trigonal Ca3Se2Te in P-3m1; PET-OMat-S+D3(BJ) (machine-learned potential); min. optical phonon freq. at Γ (imag. as negative) 84.51 cm-1
MoRhCu2 in P4/mmm; HISS (remark: doubtful: it relaxed to a cell whose proportions differ from the given one's by over 8%); density of states within about 0.2 eV of the Fermi energy 0.497 states/eV per atom; Fermi velocity averaged over the Fermi surface 5.162 10⁵ m/s
monoclinic KN9Na2 in C2/m; DD-r2SCANH; calculated band gap 7.90 eV
hexagonal molybdenum mononitride in P63/mmc; MS-PBEl; density of states within about 0.2 eV of the Fermi energy 0.356 states/eV per atom
trigonal Ba3O2S in P-3m1; HSE06 hybrid DFT; enthalpy of formation -2.43 eV per atom
La2YCl3 in C2/m; HSE12s; calculated band gap 0.00 eV
tetragonal GaHf2Pb3 in P-4m2, at 3 gigapascals; r2SCAN meta-GGA (remark: without LO-TO splitting); highest phonon wavenumber at q = 0 (without LO–TO splitting) 158 cm-1
NiCu4 in I4/m, +2.4% biaxial strain in the (001) plane; HSE03; calculated band gap 0.00 eV; vs measured: unstrained Cu0.8Ni0.2 (alloy): band gap = 0 eV (metallic, no gap)
BeSnSb2 in I-42d; r2SCAN meta-GGA; bulk elastic modulus 52 GPa
tetragonal Al2TiV in P4/mmm; GAM; density of states within about 0.2 eV of the Fermi energy 0.757 states/eV per atom; Fermi velocity averaged over the Fermi surface 3.176 10⁵ m/s; intraband plasma frequency ωp (isotropic average) 4.373 eV; Drude ħω_p (ab-plane component) 4.075 eV; c-axis unscreened plasma energy 4.915 eV; ρ0λ averaged over transport directions 10.75 10⁻¹⁶ Ω m²
tetragonal Ag3Al4Au in P4/mmm; WC; calculated band gap 0.00 eV
PbSiGe2 in Pmm2; PET-OMat-S (machine-learned potential); enthalpy of formation 0.24 eV per atom
BeCd4S2Se3 in Imm2; PET-OMat-S (machine-learned potential) (remark: without LO-TO splitting); highest phonon wavenumber at q = 0 (without LO–TO splitting) 465 cm-1
tetragonal CoFe2Ge in P4/mmm; MACE-MPA-0 (machine-learned potential); volume per atom 11.9 A^3/atom
monoclinic Ag2AsBa4P in P2/m; r2SCAN meta-GGA; density ρ 4.584 g/cm^3; average nearest-neighbour interatomic distance 3.311 Å; unit-cell parameter a 8.257 Å; b-axis lattice constant 4.765 Å; lattice constant c 8.478 Å; lattice angle β of the conventional cell 108.9 °
GaAl2PAs2 in I-4m2; r2SCAN meta-GGA; enthalpy of formation -0.60 eV per atom
tetragonal CaInMg in P4/nmm; r2SCAN+SOC; enthalpy of formation -0.42 eV per atom
tetragonal CsKMg4Rb2Sb4 in I4mm; DD-r2SCANH; calculated band gap 2.12 eV
cubic NPtTa3 in Pm-3m; HSE06 hybrid DFT; bulk elastic modulus 280 GPa
triclinic Au2P2Se3Te in P1; r2SCAN+D3(BJ); density of states within about 0.2 eV of the Fermi energy 0.136 states/eV per atom
tetragonal Cu4Pd in I4/m, +1.5% strain applied along the [001] axis; r2SCAN meta-GGA; volume per atom 12.2 A^3/atom; vs measured: unstrained Cu4Pd (P42/m): volume = 12.44 Å³/atom (diffraction)
monoclinic Cd2PbRb2Se4 in C2/m, +1% strain applied along the [010] axis; r2SCAN meta-GGA; unit-cell parameter a 16.59 Å; b-axis lattice constant 4.447 Å; lattice constant c 8.214 Å; density ρ 5.338 g/cm^3; average nearest-neighbour interatomic distance 2.886 Å; d_min(Cd–first shell) 2.583 Å
monoclinic Br3Cl3N2Y4 in Cm; DFT (PBEsol); average electronic part of the relative permittivity 4.189; directionally averaged long-wavelength refractive index 2.047
trigonal CaO3Sr2 in P-3m1; rigid-ion Morse (force field); bulk elastic modulus 88 GPa
LaCuAl6 in P4/mmm; DFT-LDA; volume per atom 18.4 A^3/atom
tetragonal LuMo5 in P4/mmm, +0.5% strain applied along the [100] axis; r2SCAN meta-GGA; lattice constant c 10.05 Å; density ρ 10.66 g/cm^3; average nearest-neighbour interatomic distance 2.749 Å; d_min(Mo–first shell) 2.686 Å; longest Mo–X distance (X = first-shell neighbor) 3.196 Å; mean ε_trans -0.132 %
PtSe2I6 in P-1; rVV10 (remark: doubtful); unit-cell parameter a 4.586 Å; b-axis lattice constant 7.696 Å
Sr2AgAuO4 in C2/m, +1% biaxial strain in the (100) plane, other dimensions held; r2SCAN meta-GGA; min. optical phonon freq. at Γ (imag. as negative) 58.56 cm-1
monoclinic ordered Sr0.5Ca0.5I2 in P2/m, biaxially strained by -2% in the (100) plane; rVV10; calculated smallest valence-to-conduction band gap at the same k-point 3.280 eV
orthorhombic AuHgPd2Sc2 in Amm2; PET-MAD-S 1.6 (machine-learned potential); polycrystalline shear modulus in the Voigt-Reuss-Hill approximation 38.81 GPa; E_VRH 103.7 GPa; Hill-averaged Poisson ratio 0.336; longitudinal sound velocity vl (polycrystalline) 3.825 km/s; isotropic aggregate VS 1.900 km/s; θD^el 242.1 K
trigonal S2Se2SnTi in P3m1, at 2 gigapascals; TPSSh; calculated band gap 0.59 eV
tetragonal BiCuOTe in P4/nmm, +1.5% strain applied along the [100] axis; DFT (PBEsol); volume per atom 19.1 A^3/atom